Computed values

Q: What does r2SCAN give for Y<sub>2</sub>Ni<sub>12</sub>P<sub>7</sub> in P-6?
A: The heat of formation is -0.80 eV/atom.

Task: estimate the r2SCAN result for Cu2HgSiTe2Se2 in C2.
Answer: heat of formation -0.24 eV/atom

Task: estimate the r²SCAN+rVV10 result for LaZnPO in P4/nmm.
Answer: heat of formation -2.11 eV/atom

Q: What does r2SCAN give for Sr<sub>2</sub>AgTaO<sub>6</sub> in P2<sub>1</sub>/m?
A: The heat of formation is -2.49 eV/atom.

Q: What does r2SCAN give for Ag<sub>4</sub>ZnIn in C2/m?
A: The heat of formation is -0.02 eV/atom.

Task: estimate the r2SCAN result for Sr<sub>5</sub>Sn<sub>3</sub> in I4/mcm.
Answer: heat of formation -0.76 eV/atom

Q: What does r²SCAN+rVV10 give for TlBiP<sub>2</sub>Se<sub>6</sub> in P2<sub>1</sub>/c?
A: The heat of formation is -0.31 eV/atom.

Task: estimate the r2SCAN result for ZnAlAsS in Pmn2<sub>1</sub>.
Answer: heat of formation -0.80 eV/atom

Task: estimate the HSE06 result for Cu2ZnSnS4 in I-4.
Answer: heat of formation -0.59 eV/atom
Experimentally, Cu2ZnSnS4 (I-4) has a formation enthalpy of -467.6 kJ/mol.

Q: What does HSE06 give for MgCdZn<sub>2</sub>Se<sub>4</sub> in I-42m?
A: The heat of formation is -0.97 eV/atom.

Q: What does r²SCAN+rVV10 give for AgCd2InS4 in Cm?
A: The heat of formation is -0.65 eV/atom.

Q: What does r²SCAN+U give for Dy2MnPtO6 in P21/c?
A: The heat of formation is -2.68 eV/atom.

Q: What does r²SCAN+rVV10 give for BiSc<sub>2</sub>O<sub>2</sub> in I4/mmm?
A: The heat of formation is -2.83 eV/atom.

Task: estimate the r2SCAN result for PuPb<sub>2</sub> in I4<sub>1</sub>/amd.
Answer: heat of formation -0.38 eV/atom

Task: estimate the r²SCAN+U result for Li3Cr2VO6 in C2/m.
Answer: heat of formation -2.43 eV/atom

Q: What does r²SCAN+U give for BaCrP<sub>2</sub>O<sub>7</sub> in P-1?
A: The heat of formation is -2.75 eV/atom.

Q: What does r²SCAN+rVV10 give for MgGa<sub>2</sub>SiN<sub>4</sub> in Pmn2<sub>1</sub>?
A: The heat of formation is -1.05 eV/atom.

Q: What does PBEsol give for ScW<sub>2</sub>Al<sub>4</sub> in I4/mmm?
A: The heat of formation is -0.26 eV/atom.

Task: estimate the r2SCAN result for ZnSnN<sub>2</sub> in P3m1.
Answer: heat of formation 0.05 eV/atom

Task: estimate the r²SCAN+rVV10 result for orthorhombic Sb<sub>2</sub>Se<sub>3</sub> in Pnma.
Answer: heat of formation -0.29 eV/atom
In experiments on it, the formation enthalpy is -128 kJ/mol (at 298.15 K, by direct synthesis calorimetry).

Task: estimate the r2SCAN result for Pd<sub>2</sub>Au in Immm.
Answer: heat of formation -0.06 eV/atom

Q: What does r2SCAN give for MnFeAl in P4/nmm?
A: The heat of formation is -0.19 eV/atom.

Q: What does r2SCAN give for CuPt<sub>2</sub>S<sub>4</sub> in Fd-3m?
A: The heat of formation is -0.40 eV/atom.

Task: estimate the PBE0 result for alpha-Ga<sub>2</sub>O<sub>3</sub>.
Answer: heat of formation -1.94 eV/atom
In experiments on Ga2O3 (monoclinic, C2/m), the formation enthalpy is -1089.1 kJ/mol, or -2.2576 eV/atom (298 K).

Task: estimate the r²SCAN+D4 result for laitakarite (Bi<sub>4</sub>Se<sub>3</sub>) in R-3m.
Answer: heat of formation -0.31 eV/atom

Task: estimate the r²SCAN+U result for CoMn2O4 in I41/amd.
Answer: heat of formation -1.84 eV/atom

Task: estimate the r2SCAN result for PdTe in P4<sub>2</sub>/mmc.
Answer: heat of formation -0.29 eV/atom
Measurements on PdTe (P63/mmc) find a formation enthalpy of -9 kcal/mol, or -0.195 eV/atom (298 K).

Task: estimate the optB86b-vdW result for ZrCl in R-3m.
Answer: heat of formation -1.47 eV/atom
When ZrCl (R-3m) is measured, the formation enthalpy is -63 kcal/mol (single crystal, 298.15 K).

Task: estimate the r2SCAN result for Sr<sub>4</sub>Pd<sub>5</sub>As<sub>3</sub> in P-6m2.
Answer: heat of formation -0.93 eV/atom

Task: estimate the HSE06 result for La<sub>2</sub>InTe in Cmcm.
Answer: heat of formation -1.24 eV/atom

Q: What does r2SCAN give for TcFe<sub>5</sub> in P-3m1?
A: The heat of formation is 0.06 eV/atom.

Q: What does r2SCAN give for MgZn2-type ScTc<sub>2</sub>?
A: The heat of formation is -0.33 eV/atom.